{"formula": "K4CdSb2", "sg": "R-3m", "xc": "PET-MAD-S 1.6 (machine-learned potential)", "remark": "without LO-TO splitting", "highest-frequency Γ mode without LO–TO splitting [cm^-1]": 220}
{"formula": "CrB-type calcium monosilicide", "sg": "Cmcm", "experiment": "CaSi (Cmcm): highest zone-centre phonon 355.9 cm⁻¹ (film, micro-Raman at room temperature)", "xc": "PET-OMAD-S (machine-learned potential)", "remark": "without LO-TO splitting", "highest-frequency Γ mode without LO–TO splitting [cm^-1]": 382}
{"formula": "RuIr", "sg": "P4/mmm", "case": "at the lattice parameters of NbIr", "xc": "PBE", "remark": "without LO-TO splitting", "highest-frequency Γ mode without LO–TO splitting [cm^-1]": 92}
{"formula": "ScH2", "sg": "Fm-3m", "case": "on the lattice of LuH2", "xc": "PBE", "remark": "without LO-TO splitting", "highest-frequency Γ mode without LO–TO splitting [cm^-1]": 1024}
{"formula": "TaVN2", "sg": "P-6m2", "xc": "PBEsol", "remark": "without LO-TO splitting", "highest-frequency Γ mode without LO–TO splitting [cm^-1]": 652}
{"formula": "NaCl-type strontium monoxide", "experiment": "highest zone-centre phonon 227 cm⁻¹ (infrared dielectric response)", "xc": "PET-OMAD-S (machine-learned potential)", "remark": "without LO-TO splitting", "highest-frequency Γ mode without LO–TO splitting [cm^-1]": 195}
{"formula": "AuLi", "sg": "P6_3/mmc", "xc": "RPBE", "remark": "without LO-TO splitting", "highest-frequency Γ mode without LO–TO splitting [cm^-1]": 333}
{"formula": "AlBAs2", "sg": "P-4m2", "xc": "PET-OMAD-S (machine-learned potential)", "remark": "without LO-TO splitting", "highest-frequency Γ mode without LO–TO splitting [cm^-1]": 592}
{"formula": "α-cristobalite silicon(IV) oxide", "experiment": "highest zone-centre phonon 1196 cm⁻¹ (powder, infrared spectroscopy)", "xc": "PBEsol", "remark": "without LO-TO splitting", "highest-frequency Γ mode without LO–TO splitting [cm^-1]": 1185}
{"formula": "MoIrCo2", "sg": "P4/mmm", "xc": "PBE", "remark": "without LO-TO splitting", "highest-frequency Γ mode without LO–TO splitting [cm^-1]": 220}
{"formula": "NbMo2", "sg": "I4/mmm", "xc": "PET-OMAD-S (machine-learned potential)", "remark": "without LO-TO splitting", "highest-frequency Γ mode without LO–TO splitting [cm^-1]": 255}
{"formula": "B2 TiRu", "sg": "Pm-3m", "xc": "PET-OMat-S (machine-learned potential)", "remark": "without LO-TO splitting", "highest-frequency Γ mode without LO–TO splitting [cm^-1]": 214}